1. trigonal MgZnSe2 (space group #156): r2SCAN unit-cell parameter a 4.101 Å, cell length c 6.722 Å, ρ_calc 4.201 g/cc, ⟨d_NN⟩ 2.485 Å, shortest center-to-vertex distance in the Se coordination polyhedron 2.457 Å, maximum first-shell bond length around selenium 2.583 Å
2. trigonal K6O2S (space group #162), at 1.5 GPa: LDA computed bandgap 1.0 eV
3. tetragonal HfTaNbC3 (space group #99): PBEsol C33 675.1 GPa, C44 178.7 GPa, Poisson's ratio from the Hill-averaged bulk and shear moduli 0.215, speed of sound (longitudinal, polycrystalline) 7.020 km s⁻¹, S-wave velocity of the polycrystalline material 4.230 km s⁻¹, elastic-constant Debye temperature T_D 619.5 K
4. WSeCl4 (space group P-1): PET-OMAD-S+D3(BJ) (machine-learned potential) Voigt–Reuss–Hill shear modulus 9.93 GPa, Hill Young's modulus E_H 24.97 GPa, Poisson's ratio from the Hill-averaged bulk and shear moduli 0.257
5. SiGe4C (space group P3m1), +2.25% uniaxial strain along [1-100]: PBEsol (remark: without LO-TO splitting) highest phonon wavenumber at q = 0 (without LO–TO splitting) 632 1/cm
6. sinoite (disilicon dinitride oxide), -4.5% biaxial strain in the (010) plane: PBEsol (remark: without LO-TO splitting) highest phonon wavenumber at q = 0 (without LO–TO splitting) 1093 1/cm
7. GaP (gallium phosphide): PBEsol computed direct band gap 1.820 eV [measured: smallest direct gap = 2.78 eV (zincblende, 300 K)]
8. Sr2HfPtO6 (space group C2/m): r2SCAN ε_s 18
9. rhombohedral SrPdH6 (space group #166): TASK harmonic average of the effective mass of holes over crystal directions 0.474 m_e
10. triclinic Cu2Al2Te2SeS (space group #1): r2SCAN volume per atom 23 Å³/atom
11. hexagonal Y2AgAuTe (space group #187): HSE06 volume per atom 27 Å³/atom
12. hexagonal YHfB4 (space group #191): HSE06 C33 426.6 GPa, C44 222.4 GPa, Poisson's ratio from the Hill-averaged bulk and shear moduli 0.113, speed of sound (longitudinal, polycrystalline) 7.988 km s⁻¹, S-wave velocity of the polycrystalline material 5.276 km s⁻¹, elastic-constant Debye temperature T_D 776.6 K
13. trigonal GeSi2C3 (space group #156), on the lattice of TiSi2C3: PBEsol ε_s 11
14. tetragonal Ru2Ge3 (space group #116), at 3 GPa: MN12-SX computed bandgap 1.2 eV [measured: Ru2Ge3 (tetragonal (high-temperature), P-4c2) at ambient pressure: band gap = 0.34 eV (high-temperature phase, from resistivity, resistivity vs temperature)]
15. SiTeH2 (space group Cm): rVV10 ρ_calc 2.841 g/cc, ⟨d_NN⟩ 1.734 Å, unit-cell parameter a 6.727 Å, b-axis length 3.879 Å, conventional-cell β 109.2 deg, Te-site bond length averaged over the 3 nearest neighbours 2.717 Å
16. trigonal MgCd3Hg2S6 (space group #156): HSE06 lowest optical phonon frequency at Γ (imaginary shown as negative) 23.75 1/cm
17. orthorhombic Pb3SeTe2 (space group #71): PET-MAD-S 1.6 (machine-learned potential) lowest optical phonon frequency at Γ (imaginary shown as negative) -47.35 1/cm
18. trigonal In4Al2N5P (space group #156): r2SCAN+SOC enthalpy of formation -0.4 eV/atom
19. Ba3AsBr3 (space group Pm-3m): PBEsol C44 9.40 GPa, Poisson's ratio from the Hill-averaged bulk and shear moduli 0.269, speed of sound (longitudinal, polycrystalline) 3.378 km s⁻¹, S-wave velocity of the polycrystalline material 1.899 km s⁻¹, elastic-constant Debye temperature T_D 184.5 K
20. monoclinic CaCu2Se2 (space group #12): r2SCAN+rVV10 computed bandgap 1.2 eV
21. triclinic Pb2GeO4 (lead orthogermanate) (space group #1): LDA volume per atom 15 Å³/atom
22. cubic TaVMoIr (space group #216): PBEsol bulk modulus K 271 GPa
23. orthorhombic Mg2Zn3O5 (space group #44): r2SCAN enthalpy of formation -2.1 eV/atom
24. BaRu2SiP (space group I4mm): PBEsol electron-phonon resistivity at 300 K 19 μΩ-cm
25. rhombohedral CdHg3Te4 (space group #160): revM06 computed direct band gap 1.363 eV
26. trigonal InGa7Se6S2 (space group #156): DD-r2SCANH computed direct band gap 2.136 eV
27. tetragonal TiAu4 (space group #87): r2SCAN+rVV10 enthalpy of formation -0.3 eV/atom
28. TiIr2Ga (space group I4/mmm): vdW-DF mean density of states in a window of roughly ±0.2 eV centred on E_F 0.257 states/eV per atom, mean magnitude of the group velocity on the Fermi surface 7.204 10⁵ m/s
29. La2CdSi2 (space group Immm): PET-OMAD-S (machine-learned potential) lowest optical phonon frequency at Γ (imaginary shown as negative) 70.02 1/cm
30. cubic hafnium(IV) nitride: r2SCAN volume per atom 11 Å³/atom [measured: volume = 10.75 Å³/atom (diffraction)]
31. monoclinic Ga2InNSbAs (space group #8): HSE06 computed bandgap 0.0 eV
32. AlNbO4 (space group I41md), +1.5% shear strain between [001] and [100]: HSE12s computed bandgap 4.1 eV